Calculated properties

zincblende AlP (F-43m) (+1.6% biaxial (110) strain at constant perpendicular cell length) was studied in GLLB-SC (remark: doubtful), where its average electron effective mass equals 0.34 mₑ.
Within r²SCAN, Sn3GeO4 (Cm) is found to have an average electron effective mass of 0.28 mₑ.
Within GGA-PBEsol, Pt3Fe (P4/mmm) ((001) plane strained biaxially by +1.5%) is found to have a V/N of 15 A^3/atom. Experimentally, unstrained Pt3Fe (Pm-3m) has a volume of 14.42 Å³/atom (diffraction).
rutile NbO2 was studied in PW91, where its density of states within about 0.2 eV of the Fermi energy equals 0.519 states/eV per atom.
Within GGA-PBEsol, SnPbAg2S4 (C2/m) (uniaxially strained by -1.6% along [100]) is found to have a V/N of 20 A^3/atom.
Within r2SCAN+D3(BJ)-ATM, La2GeSiO7 (Cm) (on the lattice of In2GeSiO7) (remark: doubtful) is found to have an average electron effective mass of 2.24 mₑ.
Hf5C3Si2 (C2/m) (3 GPa) was studied in LDA, where its calculated bandgap energy equals 0.0 eV.
W2MoO9 (Cmmm) was studied in PET-OMAD-S (machine-learned potential), where its compression modulus equals 173 GPa.
Within GGA-PBEsol, Co3Rh3W2 (Amm2) (uniaxially strained by +1% along [001]) is found to have a V/N of 13 A^3/atom.
awaruite (FeNi3) was studied in SCAN, where its net magnetic moment μ equals 1.3 μB/atom. Measurements on it find a saturation moment per atom of 1.22 μB (single crystal, 300 K, atomically ordered, volume magnetization).
Zr3CN2 (C2/m) (C2/m ordering, 44% unlike pairs) was studied in vdW-DF-cx, where its V/N equals 12 A^3/atom.
Within GGA-PBEsol, Fe5Mn (P2/m) ((010) plane strained biaxially by -0.5%) is found to have a lattice constant a of 2.389 angstrom, a cell length b of 3.957 angstrom, a unit cell dimension c of 6.796 angstrom, a density of 8.638 g/cc, a mean nearest-neighbour distance of 2.387 angstrom and a minimum first-shell distance around Mn of 2.389 angstrom.